Crystal, Space group, System, Theory, Remark, Result, measured
tetragonal La5CSe4, I4, "P_Se defect, 1 in 12", HSE06, -, substitution energy 0.62 eV, -
CsHO, Pnma, -, HSE06, -, volume 19.4 Å³/atom, -
magnesium tantalum nitride Mg2TaN3, -, "thin film exposing the (100) face, about 10 Å thick ({11-20} on the underlying hexagonal axes)", HISS, -, calculated band gap 4.31 eV, -
cubic intermetallic PtAg3, Pm-3m, "Sb_Ag defect, 1 in 24", r²SCAN, -, substitution energy -0.58 eV, -
triclinic Y3GaSe4S2, P1, -, optB86b-vdW, doubtful: it includes the strain energy of another functional's geometry, energy of mixing from Y3GaS6 and Y3GaSe6 in the Cmc21 structure 6.214 meV/atom, -
monoclinic intermetallic MgY3Cu8, Cm, "neutral V_Y defect (next to 12 Cu, 1 Mg and 3 Y), 36-atom cell, from the pure elements", PBEsol, -, defect formation energy 0.97 eV, -
Mn4GaAl, -, "(100) film, about 8 Å thick ({110} on the underlying tetragonal axes), with Si for the outermost Al", PBEsol, doubtful, density of states within about 0.2 eV of the Fermi level 0.757 states/eV per atom; spin polarisation near the Fermi level -3.53 %; largest spin moment on one atom 2.080 μB, -
monoclinic MgSnPAs, Cc, -, r²SCAN, -, volume 26.2 Å³/atom, -
tetragonal intermetallic TaIr, I41/amd, "(101) slab, 10.6 Å film", r²SCAN, -, mean distance to the nearest neighbour 2.641 Å; distance between the film's outermost nuclei 9.283 Å; shortest distance between two atoms 2.581 Å, -
trigonal indium aluminum arsenide In3AlAs4, P3m1, "(11-20) slab, 8.4 Å film", LDA, -, ionization energy 5.30 eV, -
rhombohedral In2Ga2P3As, R3m, "neutral H_i defect, 48-atom cell, from the pure elements", r2SCAN+rVV10, doubtful: it includes the strain energy of another functional's geometry, defect formation energy 1.44 eV, -
orthorhombic manganese zinc nitride MnZn2N3, Cmc21, "(110) slab, 9.4 Å film", r²SCAN, not the ground state, surface energy 1.57 J/m2, -
Ag2CdSiS4, Pmn21, "V substituting for Cd, 1 in 4", PBEsol, doubtful, calculated widest gap near the Fermi level 0.381 eV, "undoped Ag2CdSiS4 (Pmn21): band gap 2.56 eV (powder, diffuse reflectance)"
orthorhombic rubidium potassium iodide Rb4KI5, Immm, "neutral V_Rb defect (site 2 of 2), 30-atom cell", HSE06, -, calculated widest gap near the Fermi level 4.726 eV; calculated gap between filled and empty levels 0.000 eV; net spin moment of the cell 1 μB; largest spin moment on one atom 0.154 μB, -
CsVS2, C2/c, -, LDA, -, net moment 0.10 μB/atom, -
BaMg2AgZn, I4mm, -, vdW-DF2, -, density of states within about 0.4 eV of the Fermi level 0.644 states/eV per atom, -